At the PBEsol level, NaLiTaNbO6 (R3, no. 146) shows an atomic volume of 11.3 A^3/atom.
According to PBEsol, Ba2N2C2S2ICl (Pm) has an atomic volume of 24.7 A^3/atom.
According to PET-MAD-S 1.6 (machine-learned potential), In2Ga2SbAs3 (Pm, no. 6) has an atomic volume of 27.2 A^3/atom.
According to PBE+D3(BJ), Hg3AsSe3SI (P6_3mc, no. 186) has an atomic volume of 27.8 A^3/atom.
At the PET-OMat-S (machine-learned potential) level, α-Bi shows an atomic volume of 36.7 A^3/atom. When Bi (R-3m) is measured, the volume is 34.99 Å³/atom (4 K, diffraction).
At the PBE+D3(BJ) level, SnMoS4 (Cm, no. 8) shows an atomic volume of 19.6 A^3/atom.
According to PBEsol, IrPd (P4/mmm, no. 123) has an atomic volume of 14.2 A^3/atom.
At the PET-MAD-S 1.6+D3(BJ) (machine-learned potential) level, Rb5Ca2As3 (I4/mmm, no. 139) shows an atomic volume of 35.3 A^3/atom.
At the LDA level, Sn3CSi12 (I-4m2, no. 119) shows an atomic volume of 20.5 A^3/atom.
At the MACE-MPA-0 (machine-learned potential) level, low cristobalite (SiO2) shows an atomic volume of 15.5 A^3/atom. In the lab, it shows a volume of 14.27 Å³/atom (diffraction).
According to PBEsol, FeCoNi (I4mm, no. 107) has an atomic volume of 10.6 A^3/atom.
At the PBEsol level, ordered Ta0.5Nb0.5P (Pc, no. 7) shows an atomic volume of 15.5 A^3/atom.